When ordered Mg0.5Cd0.5S [No. 156] is calculated with PBEsol, the orientationally averaged effective hole mass (harmonic average) is 0.505 m_0. We ran r2SCAN on HfPdAgAl [No. 216] and found that its atomic volume is 17 Å3/atom. We ran HSE06 on TaSnSSe3 [No. 156] and found that its calculated band gap Eg is 0.0 eV. We ran HSE06 on CsLaCdS3 [No. 63] and found that its calculated band gap Eg is 3.7 eV. When RbNaZnTe2 [No. 15] is calculated with HSE06, the average Te-site bond length (2 nearest neighbors) is 2.709 Å. When SrAuBi [P63/mmc] is calculated with r2SCAN, the atomic volume is 30 Å3/atom. Experimentally, it has a volume of 28.80 Å³/atom (diffraction). When Cd3ZnS3Te [P3m1] (+2% uniaxial strain along [11-20], other dimensions held) is calculated with HSE06, the calculated Eg (direct) is 0.600 eV. We ran SevenNet-0 (machine-learned potential) on Cr2MoCo5 [No. 65] and found that its bulk elastic modulus is 193 GPa. When BaCu2SnS4 [No. 23] (at 2 GPa) is calculated with r2SCAN, the calculated band gap Eg is 1.0 eV. When BaCu2SnS4 (trigonal, P31) at ambient pressure is measured, the band gap is 1.88 eV. When BaLiBi [No. 194] is calculated with M06-2X, the calculated Eg (direct) is 3.266 eV. We ran HSE06+D3 on C7Cl5N [Pc] and found that its atomic volume is 20 Å3/atom. We ran LDA on Mg2SnO4 [No. 12] and found that its atomic volume is 11 Å3/atom.